First-principles data

compound	space group	case	expt.	method	remark	result
SnAlCu3Ag3	Pm	-	-	r²SCAN+D3(BJ)	doubtful: it includes the strain energy of another functional's geometry	formation energy 0.04 eV per atom
LaRu2P2	I4/mmm	-	-	SevenNet-0 (machine-learned potential)	-	volume 17.9 Å³ per atom
PbSiGe2	Pmm2	-	-	MACE-MPA-0 (machine-learned potential)	-	formation energy 0.22 eV per atom
ZrHfO4	P-4m2	-	-	GGA-PBEsol	-	calculated band gap 4.21 eV
WFe4TeO12	Cmmm	-	-	GGA-PBEsol	-	formation energy -1.44 eV per atom
ZrHf3O8	P-42m	-1.5% biaxial strain in the (001) plane	-	r²SCAN	-	strain normal to the (001) plane 0.723 %
VNbIr2O8	Pmmm	-	-	r²SCAN	doubtful: it includes the strain energy of another functional's geometry	formation energy -1.82 eV per atom
GaInSSe	-	two-dimensional (2D) nanosheet	-	HSE	-	ionization potential 6.55 eV
SnO	Pmn2_1	+3.6% shear strain between [001] and [100]	-	PBE+D3	doubtful: it relaxed to a cell whose proportions differ from the given one's by over 8%	energy relative to the unstrained cell 1.873 meV/atom; shear stress 0.818 GPa
NiPtIr2Si4	Amm2	-	-	GGA-PBE	doubtful: it includes the strain energy of another functional's geometry	formation energy -0.53 eV per atom
GaB2N2Sb	P3m1	-	-	PET-OMAD-S (machine-learned potential)	-	formation energy 0.06 eV per atom
CdMgSe2	P6_3mc	-	-	HSE06@PBE	-	calculated band gap 2.10 eV
Be2Na2AsSb	P-6m2	-	-	GGA-PBEsol	-	elastic constant C13 9.96 GPa; elastic constant C33 44.15 GPa; elastic constant C44 15.60 GPa; Poisson's ratio (Hill average) 0.213; longitudinal speed of sound in a polycrystal 4.769 km/s; transverse speed of sound in a polycrystal 2.881 km/s
alpha-Ga2O3	R-3c	-	density = 6.4762 g/cm³ (α (corundum), 297 K, X-ray density), a = 4.983, c = 13.423 Å (α, corundum)	GGA-PBE	-	density 6.160 g/cm³; mean distance to the nearest neighbour 1.955 Å; lattice constant a 5.066 Å; lattice constant c 13.64 Å; mean distance from the Ga site to its 6 nearest neighbours 2.031 Å
SnInTa2S4	P-6m2	+0.75% uniaxial strain along [0001]	-	LDA	-	density of states within about 0.4 eV of the Fermi level 0.347 states/eV per atom
Sc3BTl	Pm-3m	-	-	MACE-MPA-0 (machine-learned potential)	-	bulk modulus 61 GPa
thenardite-type Ag2SO4	-	-	formation enthalpy = -170.5 kcal/mol (II, 298 K)	PBE+D3(BJ)	-	formation energy -0.90 eV per atom
Cd2SeTe	R3m	+3% biaxial strain in the (0001) plane	-	Stillinger-Weber (force field)	without LO-TO splitting	highest zone-center phonon frequency 232 cm⁻¹
Zn5Mg3O8	Amm2	-	-	vdW-DF2	-	formation energy -2.23 eV per atom
Ta2ZrHfS8	P422	-	-	GGA-PBE	doubtful: it includes the strain energy of another functional's geometry	formation energy -1.01 eV per atom
wurtzite GaAs	-	-	GaAs (F-43m): shear modulus = 46.6 GPa, Young's modulus = 117 GPa; GaAs (cubic, F-43m): longitudinal speed of sound = 5.2 km/s; GaAs (sphalerite, F-43m): Poisson's ratio = 0.29, Vickers hardness = 7.5 GPa (50 g load)	SevenNet-0 (machine-learned potential)	-	shear modulus (Hill average) 26.86 GPa; Young's modulus (Hill average) 69.85 GPa; energy relative to the zinc blende structure 0.93 meV/atom; Poisson's ratio (Hill average) 0.300; Vickers hardness (empirical estimate) 4.057 GPa; longitudinal speed of sound in a polycrystal 4.318 km/s
Ga2PAs	P3m1	-	-	GGA-PBE	-	lowest optical phonon at the zone centre (negative if imaginary) 51.67 cm⁻¹
cubic GaN	-	-	GaN (P63mc): transverse speed of sound = 4.44 km/s (from the single-crystal elastic constants), Debye temperature = 592 K (calorimetric, T→0 limit from published cryogenic heat capacities)	GGA-PBEsol	-	transverse speed of sound in a polycrystal 4.152 km/s; elastic Debye temperature 608.0 K
zinc-blende BeSe	-	-	smallest direct gap = 5.5 eV (zincblende, direct gap at zone centre)	revPBE+D3(BJ)	-	calculated smallest direct gap 4.762 eV